Simulation summary

MACE-MPA-0 (machine-learned potential) run on PtCu (R-3m) finished: atomic volume = 14.1 Å³/atom
MACE-MPA-0 (machine-learned potential) run on 4H-silicon carbide (P63mc), P = 9 GPa finished: atomic volume = 10.2 Å³/atom [observed: SiC (R3m) at ambient pressure: volume = 10.35 Å³/atom (diffraction)]
DFT-LDA run on cubic perovskite SrNbO3 (Pm-3m), biaxially strained by -2.25% in the (110) plane finished: atomic volume = 12.4 Å³/atom [observed: unstrained SrNbO3 (Pnma): volume = 13.07 Å³/atom (diffraction)]
r2SCAN meta-GGA run on Ta5HfN6 (P-62m) finished: atomic volume = 11.5 Å³/atom
DFT (PBEsol) run on D03 TaW3 finished: atomic volume = 16.1 Å³/atom
DFT-LDA run on 2H-copper aluminum oxide finished: atomic volume = 9.7 Å³/atom [observed: volume = 9.99 Å³/atom (diffraction)]
r2SCAN+D4 run on SrBiO2I (Cmcm), biaxially strained by +1% in the (010) plane finished: atomic volume = 23.2 Å³/atom [observed: unstrained SrBiO2I (Cmcm): volume = 22.80 Å³/atom (diffraction)]
DFT (PBE) run on SiGe5N8 (Pm) finished: atomic volume = 12.4 Å³/atom
GFN1-xTB (tight binding) run on Ge3Sn (R3m) finished: atomic volume = 26.2 Å³/atom
MACE-MPA-0 (machine-learned potential) run on GeSi13 (R3m), -2% uniaxial strain along [1-100] finished: atomic volume = 20.4 Å³/atom
r2SCAN meta-GGA run on HfTi3N2 (Pmn21), biaxially strained by +1.2% in the (001) plane finished: atomic volume = 13.2 Å³/atom
DFT (PBE) run on PbGe (F-43m) finished: atomic volume = 33.4 Å³/atom
r2SCAN meta-GGA run on titanium arsenide (TiAs) (P63/mmc) finished: atomic volume = 17.3 Å³/atom
PBE+D3(BJ) run on InBNAs (Cm) finished: atomic volume = 17.1 Å³/atom
PBE+D4 run on HgAs2O6 (P-31m), biaxially strained by +2.25% in the (0001) plane finished: atomic volume = 12.2 Å³/atom [observed: unstrained HgAs2O6 (P-31m): volume = 11.28 Å³/atom (293 K, diffraction)]
DFT (PBEsol) run on PZT 50/50 (Pb2ZrTiO6) (P4mm), biaxially strained by -2.4% in the (100) plane finished: atomic volume = 13.0 Å³/atom
DFT (PBE) run on tetragonal dimolybdenum nitride finished: atomic volume = 12.1 Å³/atom [observed: volume = 11.76 Å³/atom (diffraction)]
WC run on wurtzite zinc selenide finished: atomic volume = 23.0 Å³/atom [observed: volume = 22.39 Å³/atom (diffraction)]
revPBE run on hafnium carbide (HfC) (P63mc), biaxially strained by -1.5% in the (0001) plane finished: atomic volume = 16.0 Å³/atom
DFT (PBEsol) run on Sc2InPAs2 (P-6m2) finished: atomic volume = 26.3 Å³/atom
PET-OMat-S (machine-learned potential) run on Ga3AlSb2As2 (Pmm2), biaxially strained by +2% in the (100) plane finished: atomic volume = 27.6 Å³/atom
PET-MAD-S 1.6+D3(BJ) (machine-learned potential) run on tantalum phosphide (TaP) (I41md) finished: atomic volume = 15.4 Å³/atom
rigid-ion Morse (force field) run on AlSc3O6 (R3) finished: atomic volume = 10.9 Å³/atom
DFT (PBEsol) run on Ni2GeSi (P21/m), biaxially strained by -1.6% in the (100) plane finished: atomic volume = 12.3 Å³/atom